Computed values

## cubic Na3Sb [Fm-3m], +1% uniaxial strain along [001]
vdW-DF-cx results
cell volume per atom: 27 A^3/atom
expt.: unstrained Na3Sb (P63/mmc): volume = 29.48 Å³/atom (diffraction)

## BaAg2SnS2Se2 [C2]
HSE results
a-axis length: 10.89 Å
unit-cell parameter b: 7.439 Å
c: 7.000 Å
ρ: 5.285 g/cc
average nearest-neighbor distance ⟨dNN⟩: 2.573 Å
β (conventional cell): 129.8 degrees

## titanite-type CaGe2O5 [C2/c], +2% biaxial strain in the (001) plane
rigid-ion Morse (force field) results
cell volume per atom: 12 A^3/atom
expt.: unstrained CaGe2O5 (P1): volume = 11.28 Å³/atom (diffraction)

## BaInO3 [Pm-3m]
r²SCAN results
mean density of states in a window of roughly ±0.4 eV centred on EF: 0.881 states/eV per atom

## A15 Cr₃Pt, at p = 3 GPa
r2SCAN+SOC results
mean density of states in a window of roughly ±0.2 eV centred on EF: 1.403 states/eV per atom

## Ba2BiTaO6 [R-3], at 5 GPa
r²SCAN results
wavenumber of the lowest-lying optical phonon at the Brillouin zone centre (negative if imaginary): 28.22 cm-1
mean clamped-ion dielectric constant: 5.146
n∞ (orientational average): 2.268
birefringence (ne − no): -0.024

## tetragonal ScZrV₂P₂ [#107]
r²SCAN results
a-axis length: 3.641 Å
c: 13.89 Å
ρ: 5.414 g/cc
average nearest-neighbor distance ⟨dNN⟩: 2.568 Å

## rhombohedral BaIrNiZn [#160]
GGA-PBEsol results
product of resistivity and electron mean free path, averaged over directions: 18.34 10⁻¹⁶ Ω m²
resistivity–mean free path product in the basal plane: 14.24 10⁻¹⁶ Ω m²
bulk resistivity × MFP, c direction: 43.22 10⁻¹⁶ Ω m²
Voigt-Reuss-Hill Poisson ratio ν_VRH: 0.353

## rhombohedral RuCuBi₂O₆ [#146], at p = 4 GPa
HSE results
remark: not the ground state
maximum spin magnetic moment on a single atom: 1.656 μB

## tetragonal GaAlN₂ [#115], at p = 10 GPa
GGA-PBEsol results
remark: without LO-TO splitting
highest-frequency Γ mode without LO–TO splitting: 807 cm-1

## monoclinic Ni₁₀SnSb [#12]
PET-OMat-S (machine-learned potential) results
bulk elastic modulus: 179 GPa

## tetragonal Li₃UO₄ [#139]
r²SCAN results
maximum spin magnetic moment on a single atom: 0.823 μB

## rhombohedral LiCdSeI [#160]
DFT-LDA results
me*: 0.13 m₀

## tetragonal Al₃PSb₂ [#119]
vdW-DF-C09 results
cell volume per atom: 26 A^3/atom

## BaPt2As [I-42d]
r²SCAN results
calculated E_gap: 0.0 eV

## CaAg3Si [I4mm]
r²SCAN results
mean density of states in a window of roughly ±0.2 eV centred on EF: 0.420 states/eV per atom
direction-averaged Drude plasma frequency: 5.329 eV
ħω_p,ab: 5.093 eV
c-axis Drude plasma frequency: 5.772 eV
product of resistivity and electron mean free path, averaged over directions: 13.22 10⁻¹⁶ Ω m²
resistivity–mean free path product in the basal plane: 13.51 10⁻¹⁶ Ω m²